DFT results

Cu2ZnGeTe4 (space group I-4), +1.6% biaxial strain in the (001) plane by DFT-LDA -> volume 27 Å³ per atom
cubic BaTiO3 (space group Pm-3m), +2.4% biaxial strain in the (111) plane by PBE+U -> volume 14 Å³ per atom; vs observed: unstrained BaTiO3 (Pm-3m): volume = 13.14 Å³/atom (298 K, diffraction)
sylvite (KCl) by GGA-PBE -> volume 32 Å³ per atom; vs observed: volume = 30.94 Å³/atom (diffraction)
6H-perovskite Ba₃FeIr₂O₉ by PBE+U -> volume 14 Å³ per atom